- Hf2PdAl3 (R-3m): HSE12s (remark: without LO-TO splitting) highest phonon wavenumber at q = 0 (without LO–TO splitting) 465 cm^-1
- Nb-Ta-Mo compound Nb2TaMo3 (Cmm2): PET-OMAD-S (machine-learned potential) (remark: without LO-TO splitting) highest phonon wavenumber at q = 0 (without LO–TO splitting) 245 cm^-1
- Al2Se5 (aluminum selenide) (I4/m), biaxial ε∥ = -1%, (001) plane: PBEsol (remark: without LO-TO splitting) highest phonon wavenumber at q = 0 (without LO–TO splitting) 399 cm^-1
- TlCl2Br (Cm), P = 3 GPa: SevenNet-l3i5+D3(BJ) (machine-learned potential) (remark: without LO-TO splitting) highest phonon wavenumber at q = 0 (without LO–TO splitting) 240 cm^-1
- Mn-Co-Rh-Sn compound MnCoRhSn (Pmmm): HSE06 (remark: doubtful: it relaxed to a cell whose proportions differ from the given one's by over 8%; without LO-TO splitting) highest phonon wavenumber at q = 0 (without LO–TO splitting) 232 cm^-1
- B2AsN (P-4m2): GFN1-xTB (tight binding) (remark: without LO-TO splitting) highest phonon wavenumber at q = 0 (without LO–TO splitting) 852 cm^-1
- rock-salt InP: vdW-DF-C09 (remark: without LO-TO splitting) highest phonon wavenumber at q = 0 (without LO–TO splitting) 172 cm^-1; vs experiment: InP (F-43m): highest zone-centre phonon = 304 cm⁻¹ (at room temperature, by Raman scattering, on a single crystal)
- Ti2BN (Cmcm), strained +2.25% in shear between [100] and [010]: PBEsol (remark: without LO-TO splitting) highest phonon wavenumber at q = 0 (without LO–TO splitting) 843 cm^-1